First-principles data

Within PBEsol, Ga3As2Sb [P3m1] (remark: without LO-TO splitting) is found to have a highest zone-center phonon of 256 cm-1.
Within HSE06, BaPd2Ga [R-3m] is found to have a lowest optical phonon at the zone centre (negative if imaginary) of 51.00 cm⁻¹.
SC16 GaAs (+3% [001] uniaxial strain) was studied in Tersoff (force field), where its lowest optical phonon at the zone centre (negative if imaginary) equals 71.42 cm⁻¹.
GaPOS3 [P1] was studied in r2SCAN, where its volume equals 21.1 Å³/atom.
AgIn3As2Te2 [P-4m2] was studied in TASK, where its electron effective mass equals 0.05 m_e.
Within evGW0@r2SCAN, Sr2CdO3 [Immm] is found to have a computed smallest direct gap of 3.698 eV.
SnSi3CGe3 [Amm2] was studied in mBEEF, where its density of states within about 0.2 eV of the Fermi level equals 0.232 states/eV per atom.
BaHBrCl [Pm] was studied in WC, where its computed smallest direct gap equals 5.297 eV.
Within PBEsol, Ca4OS3 [Pmn21] (+1.2% shear strain between [100] and [010]) is found to have an energy relative to the unstrained cell of 0.023 meV/atom and a shear stress of 0.028 GPa.
As measured, AgInS2 (R-3m) has a volume of 19.76 Å³/atom (diffraction). AgInS2 [P-4m2] was studied in PBEsol, where its volume equals 23.8 Å³/atom.
ordered In0.4Al0.6P0.8Sb0.2 [R3m] ((11-20)-plane biaxial strain: -1%) was studied in HSE06, where its lowest optical phonon at the zone centre (negative if imaginary) equals 43.64 cm⁻¹.
MoZn4 [Im-3m] was studied in r2SCAN, where its volume equals 20.7 Å³/atom.
Within LDA, TaCuGe2 [P4/mmm] is found to have a lowest optical phonon at the zone centre (negative if imaginary) of 109.5 cm⁻¹.
Within CAM-B3LYP, Cs2Se [Fm-3m] (with the lattice vectors of Cs2S) is found to have a computed band gap of 5.31 eV.
Within PBEsol, D03 Mn3Si (remark: doubtful) is found to have a magnetic moment of 0.27 μB/atom.
Within PBEsol, Cs2TaOI4Br [I4mm] (remark: without LO-TO splitting) is found to have a highest zone-center phonon of 924 cm-1.
Ti2PtSi2 [P4/mbm] was studied in PET-OMat-S (machine-learned potential), where its lowest optical phonon at the zone centre (negative if imaginary) equals 67.96 cm⁻¹.
Within HSE06+D3(BJ), NbWSSe3 [P3m1] (-0.8% biaxial strain in the (0001) plane) is found to have a density of states within about 0.2 eV of the Fermi level of 0.368 states/eV per atom, an energy relative to the unstrained cell of 2.022 meV/atom and a mean in-plane stress, positive in tension of -2.092 GPa.
ordered BaS0.5Se0.5 [P4/mmm] (with the lattice vectors of Sr2SSe) was studied in LDA, where its computed smallest direct gap equals 1.262 eV.
Ga4Al2N4SbP [Cm] ((100)-plane biaxial strain: +1.5%) was studied in SOGGA, where its density of states within about 0.4 eV of the Fermi level equals 0.178 states/eV per atom, its energy relative to the unstrained cell equals 5.580 meV/atom and its mean in-plane stress, positive in tension equals 4.061 GPa.
TiNb2Si2 [P4/mbm] was studied in HSE06 (remark: doubtful: it includes the strain energy of another functional's geometry), where its formation energy equals -0.89 eV/atom.
ordered RbGaSi0.5Ge0.5 [Amm2] was studied in r2SCANh, where its volume equals 29.5 Å³/atom.
Within TASK, BeAg2SiS4 [I-4] is found to have a computed band gap of 3.53 eV.
Within PBEsol, YScAl2N4 [P2/m] is found to have a formation energy of -1.51 eV/atom.